Calculated properties

Q: What does HSE06+D3 give for C16H48Ge4In2P2 in P-1?
A: The mean electron effective mass is 0.50 m_e.

Q: What does rev-vdW-DF2 give for NiGeS₃ in P-31m (remark: doubtful)?
A: The density of states within about 0.2 eV of the Fermi level is 0.670 states/eV per atom.

Q: What does r²SCAN give for AlZn₃Ba₄ in Pmm2?
A: The lattice constant a is 4.662 Å, the lattice constant b is 5.421 Å, the lattice constant c is 11.17 Å, the density is 4.543 g/cm³, the mean distance to the nearest neighbour is 2.953 Å and the shortest distance from Zn to its first shell of neighbours is 2.485 Å.

Task: estimate the vdW-DF-cx result for Hg3Mg3SSe5 in P3m1.
Answer: volume 28.1 Å³/atom

Task: estimate the r²SCAN result for BiPd₅ in Cmme (+2.25% uniaxial strain along [100], other dimensions held).
Answer: mean distance to the nearest neighbour 2.815 Å, shortest distance from Pd to its first shell of neighbours 2.793 Å and longest distance from Pd to its first shell of neighbours 3.038 Å

Q: What does LDA give for ordered SnTaS₀.₅Se₃.₅ in P3m1 (+1.6% biaxial strain in the (0001) plane, other dimensions held)?
A: The density of states within about 0.4 eV of the Fermi level is 0.372 states/eV per atom.

Task: estimate the HSE06 result for wurtzite-derived zinc silicon nitride (+1.8% shear strain between [100] and [010]).
Answer: mean distance to the nearest neighbour 1.812 Å, shortest distance from N to its first shell of neighbours 1.731 Å and longest distance from N to its first shell of neighbours 1.753 Å

Task: estimate the LAK result for BaO₄ in C2/c (remark: doubtful: the average over energy may be far from the value at the Fermi level itself, and can even change the other way).
Answer: density of states within about 0.2 eV of the Fermi level 1.073 states/eV per atom

Task: estimate the PBEsol result for Cs4NaLiB2P4 in Cm.
Answer: volume 29.5 Å³/atom

Q: What does SevenNet-l3i5 (machine-learned potential) give for yttrium tantalate (YTaO₄) in P2₁?
A: The energy relative to the P2/c structure is 88.98 meV/atom.

Q: What does EAM (force field) give for CuNiCo in P4/nmm?
A: The lowest optical phonon at the zone centre (negative if imaginary) is 98.01 cm⁻¹.

Q: What does PET-OMat-S (machine-learned potential) give for ZnAu₄Hf in F-43m (on the lattice of HfCu4Zn)?
A: The bulk modulus is 572 GPa.

Q: What does HSE06+D3(BJ) give for GaBNP in Cmm2?
A: The theoretical band gap is 1.32 eV.

Q: What does r²SCAN give for Al₂GaSb₃ in P3m1?
A: The bulk modulus is 55 GPa.

Q: What does rigid-ion Morse (force field) give for CuAlO2 in R3m?
A: The lowest optical phonon at the zone centre (negative if imaginary) is 120.8 cm⁻¹.

Q: What does HSE06 give for Ag₅K₇Sb₄O₁₆ in P2 (remark: doubtful: it includes the strain energy of another functional's geometry)?
A: The formation energy is -1.20 eV/atom.

Task: estimate the MS1 result for RhRuP in F-43m.
Answer: density of states within about 0.2 eV of the Fermi level 0.917 states/eV per atom and mean Fermi velocity 4.919 10⁵ m/s

Q: What does rVV10 give for 2H-molybdenum ditelluride in P6₃/mmc (+1.5% shear strain between [11-20] and [0001])?
A: The theoretical smallest direct gap is 0.928 eV.
As measured, unstrained MoTe2 (P63/mmc) has a smallest direct gap of 1.06 eV (spectroscopic ellipsometry).

Q: What does r2SCAN0 give for Ga2Al3P5 in Cm?
A: The onset of strong absorption (10 per μm) is 4.691 eV, the reflectance at 589 nm is 21.75 %, the refractive index at 589 nm is 2.748, the extinction coefficient at 589 nm is 0.000, the refractive index at 193 nm is 3.409 and the extinction coefficient at 193 nm is 3.539.

Task: estimate the LDA result for nitrogen (N) in P6₃/mmc (-2% biaxial strain in the (0001) plane).
Answer: mean electron effective mass 1.46 m_e

Task: estimate the r²SCAN result for Ga₄B₃As₇ in R3m (+1% biaxial strain in the (0001) plane).
Answer: volume 19.1 Å³/atom

Q: What does PBEsol give for Co5Ni2Si2Ge2 in P3m1?
A: The density of states within about 0.4 eV of the Fermi level is 0.928 states/eV per atom, the spin polarisation near the Fermi level is -2.82 % and the largest spin moment on one atom is 0.087 μB.

Task: estimate the r²SCAN result for Al₃Zn₆Ba₃SiGe₂ in C2.
Answer: volume 21.6 Å³/atom

Task: estimate the DD-PBE0 result for sodium hydrosulfide (NaHS) in P2₁/m (on the lattice of NaHSe).
Answer: theoretical smallest direct gap 5.308 eV